Simulation summary

Q: What does SOGGA give for RbAs4N3O6 (P6/mmm, hexagonal) (on the lattice of KAs4N3O6)?
A: The median optical transition energy E_med is 7.066 eV.

Q: What does M06-HF give for LaGaTeSe (Pm)?
A: The calculated smallest valence-to-conduction band gap at the same k-point is 5.312 eV.

Task: estimate the LDA result for stannite Cu2HgGeS4 (-1% biaxial strain in the (100) plane).
Answer: volume 19 A^3/atom
Experimentally, unstrained Cu2HgGeS4 (I-42m) has a volume of 19.84 Å³/atom (diffraction).

Q: What does r²SCAN give for Nb2Pd (P4/nmm, tetragonal)?
A: The cell length a is 3.303 angstrom, the unit-cell parameter c is 9.350 angstrom, the mass per unit volume is 9.516 g/cc and the average nearest-neighbor distance is 2.752 angstrom.